| Crystal | Space group | System | Method | Remark | Result | measured |
|---|---|---|---|---|---|---|
| ordered Ta2.5Nb0.5S4 | Pm, No. 6 | at p = 3 GPa | r²SCAN | - | volume 18.7 Å³/atom | - |
| Sr-Pd-Ni compound SrPdNi4 | P-6m2, No. 187 | - | PBEsol | - | magnetization M 0.34 μB per atom | - |
| AsCl3 | R-3, No. 148 | - | PET-MAD-S 1.6+D3(BJ) (machine-learned potential) | without LO-TO splitting | top zone-centre optical mode 392 cm-1 | - |
| Zr4GaB (zirconium gallium boride) | P4/mcc, No. 124 | - | LDA | - | density of states within about 0.4 eV of the Fermi energy 1.033 states/eV per atom | - |
| LaY5Sc2O12 | P1 | at 3 GPa | r²SCAN | - | calculated electronic band gap 5.02 eV | - |
| Mg2Cd3S4Se | I-4m2, No. 119 | - | HSE06 | - | calculated electronic band gap 2.77 eV | - |
| CaC2-II | - | - | PET-OMat-S (machine-learned potential) | - | volume 16.2 Å³/atom | CaC2 (P-1): volume = 16.32 Å³/atom (diffraction) |
| CaGdPTe | R3m, No. 160 | - | SevenNet-0 (machine-learned potential) | - | heat of formation -1.55 eV/atom | - |
| NiAs-type ZrTe | P63/mmc, No. 194 | - | HSE06 | - | volume 23.5 Å³/atom | volume = 22.75 Å³/atom (diffraction) |
| VSnNbS6 (vanadium tin niobium sulfide) | Cm, No. 8 | - | vdW-DF-cx | - | magnetization M 0.17 μB per atom | - |
| Zr4IrZn3 | Pmmm | - | r²SCAN | doubtful: it relaxed to a cell whose proportions differ from the given one's by over 8% | bulk modulus B0 129 GPa | - |
| La-Ru-Ni compound LaRu3Ni2 | P6/mmm, No. 191 | - | LDA+SOC | - | calculated electronic band gap 0.00 eV | - |
| Ga4Bi3N (gallium bismuth nitride) | Pm-3m, No. 221 | - | LDA | - | volume 21.8 Å³/atom | - |
| Cs2NaSbF6 | Fm-3m | - | PBEsol | - | median of the optical transition energies 10.81 eV | - |
| InSc2Al4N7 (indium scandium aluminum nitride) | R3m, No. 160 | -2% (0001) biaxial strain | PBEsol | - | hole effective mass mh* harmonically averaged over directions 0.720 m_e; strain energy 11.49 meV atom⁻¹; mean in-plane normal stress in the tension-positive convention -7.595 GPa | - |
| SnBiSbTe4 | P21/m | - | mTASK | - | calculated electronic band gap 0.83 eV | - |